| crystal | symmetry | system | functional | remark | result | observed |
|---|---|---|---|---|---|---|
| ordered Sn0.6Ge0.1Si0.3 | R3m | - | PBEsol | doubtful: the k-mesh, or the interpolation on it, may be too coarse | DOS within ~0.2 eV of E_F 0.141 states/eV per atom | - |
| SnCuScMg | F-43m | - | BLYP | doubtful | DOS within ~0.2 eV of E_F 0.379 states/eV per atom; ⟨v_F⟩ 4.356 10⁵ m/s | - |
| ZnK3F6 | P-1 | +1.5% (001) biaxial strain | PBEsol | doubtful: a missing or small moment may come from starting with too little spin, or none | DOS within ~0.2 eV of E_F 1.007 states/eV per atom | - |
| In2Zn2NiPdNb2 | P-4m2 | - | LDA | - | DOS within ~0.2 eV of E_F 0.851 states/eV per atom | - |
| Al2SiO | I-42d | - | r²SCAN | - | DOS within ~0.2 eV of E_F 0.056 states/eV per atom | - |
| Co2BaC2 | I4/mmm | - | HSE06 | - | DOS within ~0.2 eV of E_F 0.148 states/eV per atom; Voigt–Reuss–Hill shear modulus 87.97 GPa; Hill-averaged Young's modulus 218.8 GPa; second-order elastic constant C11 324.4 GPa; second-order elastic constant C12 107.7 GPa; second-order elastic constant C13 57.52 GPa | - |
| Cu4Ti3 | I4/mmm | - | MS-B86bl | - | DOS within ~0.2 eV of E_F 0.418 states/eV per atom; spin polarization P close to the Fermi level -3.23 %; maximum site-projected spin moment 0.346 Bohr magnetons | ordered moment 0.17 μB (single crystal, for Ti, 5 K, single-crystal neutron diffraction) |
| W2V | I4/mmm | - | r²SCAN+SOC | - | DOS within ~0.2 eV of E_F 0.452 states/eV per atom; ⟨v_F⟩ 6.485 10⁵ m/s | - |